Computed values

1. zinc-blende AlP in F-43m, no. 216: GGA-PBEsol shear modulus (VRH average) 45.75 GPa, VRH Young's modulus 116.8 GPa, C11 128.0 GPa, C12 66.38 GPa, C44 59.66 GPa
2. MgSiN₂ in P3m1, no. 156: GGA-PBE shear modulus (VRH average) 82.14 GPa, VRH Young's modulus 208.3 GPa, C11 285.2 GPa, C12 103.7 GPa, C13 64.44 GPa; vs experiment: MgSiN2 (Pna21): shear modulus 113 GPa (powder), Young's modulus 281 GPa (ceramic)
3. SiC3 in P-4m2: GGA-PBE shear modulus (VRH average) 260.1 GPa, VRH Young's modulus 593.5 GPa, C11 630.0 GPa, C12 21.68 GPa, C13 132.2 GPa
4. Co3NiTe4 in P2/m: MACE-MPA-0 (machine-learned potential) shear modulus (VRH average) 45.04 GPa, VRH Young's modulus 115.5 GPa, Poisson's ratio (Voigt–Reuss–Hill average) 0.282, longitudinal wave speed c_L in a polycrystal 4.157 km s⁻¹, aggregate shear-wave velocity V_S 2.288 km s⁻¹, Debye temperature from elastic wave velocities 289.7 K
5. TaRuBa₂O₆ in P4/mmm, no. 123: MACE-MPA-0 (machine-learned potential) shear modulus (VRH average) 71.40 GPa, VRH Young's modulus 185.9 GPa
6. GaInCu₂O₄ in P-3m1, no. 164: GGA-PBE shear modulus (VRH average) 41.69 GPa, VRH Young's modulus 113.0 GPa, C11 171.6 GPa, C12 78.22 GPa, C13 95.01 GPa
7. SnTiTl₄F₁₂ in P-3m1, no. 164: MACE-MPA-0 (machine-learned potential) shear modulus (VRH average) 9.26 GPa, VRH Young's modulus 24.86 GPa, C11 42.27 GPa, C12 25.39 GPa, C13 17.41 GPa, C33 35.49 GPa
8. ordered Sc₀.₅In₀.₅N in P3m1, no. 156: PET-OMAD-S (machine-learned potential) shear modulus (VRH average) 46.85 GPa, VRH Young's modulus 126.4 GPa, C11 219.1 GPa, C12 120.9 GPa, C13 101.5 GPa, C33 180.7 GPa
9. alpha-cristobalite SiO₂: GGA-PBE shear modulus (VRH average) 41.27 GPa, VRH Young's modulus 64.15 GPa, energy per atom referenced to the P213 structure -2.23 meV per atom; vs experiment: shear modulus 39.1 GPa (α-cristobalite, 298 K, isotropic average), Young's modulus 65 GPa (low cristobalite, 296 K)
10. Ni₄Co₃Fe₃ in P4mm, no. 99: MACE-MPA-0 (machine-learned potential) shear modulus (VRH average) 92.76 GPa, VRH Young's modulus 239.7 GPa, C11 329.0 GPa, C12 76.66 GPa, C13 152.0 GPa, C33 321.1 GPa
11. EuPdAgAs2 in P4/nmm: MACE-MPA-0 (machine-learned potential) shear modulus (VRH average) 17.72 GPa, VRH Young's modulus 48.99 GPa, C11 95.90 GPa, C12 46.55 GPa, C13 61.03 GPa, C33 99.33 GPa
12. SiPdGe in P31m: PET-OMAD-S (machine-learned potential) shear modulus (VRH average) 37.89 GPa, VRH Young's modulus 101.9 GPa, Poisson's ratio (Voigt–Reuss–Hill average) 0.345, longitudinal wave speed c_L in a polycrystal 4.731 km s⁻¹, aggregate shear-wave velocity V_S 2.303 km s⁻¹, Debye temperature from elastic wave velocities 305.4 K
13. Gd2SeP in R-3m: SevenNet-l3i5 (machine-learned potential) shear modulus (VRH average) 41.17 GPa, VRH Young's modulus 103.0 GPa, Poisson's ratio (Voigt–Reuss–Hill average) 0.251, longitudinal wave speed c_L in a polycrystal 4.148 km s⁻¹, aggregate shear-wave velocity V_S 2.390 km s⁻¹, Debye temperature from elastic wave velocities 272.2 K
14. WHfO₅ in Pm, no. 6: PET-OMat-S (machine-learned potential) shear modulus (VRH average) 61.25 GPa, VRH Young's modulus 156.4 GPa, Poisson's ratio (Voigt–Reuss–Hill average) 0.277, longitudinal wave speed c_L in a polycrystal 5.196 km s⁻¹, aggregate shear-wave velocity V_S 2.888 km s⁻¹, Debye temperature from elastic wave velocities 394.6 K
15. TiMgSe₃ in Cm, no. 8: MACE-MPA-0 (machine-learned potential) shear modulus (VRH average) 17.61 GPa, VRH Young's modulus 44.24 GPa, Poisson's ratio (Voigt–Reuss–Hill average) 0.256, longitudinal wave speed c_L in a polycrystal 3.466 km s⁻¹, aggregate shear-wave velocity V_S 1.985 km s⁻¹, Debye temperature from elastic wave velocities 231.0 K
16. Hf3Si3N8 in P-6: PET-MAD-S 1.6+D3(BJ) (machine-learned potential) shear modulus (VRH average) 47.15 GPa, VRH Young's modulus 127.4 GPa, C11 198.7 GPa, C12 131.2 GPa, C13 76.59 GPa, C33 328.0 GPa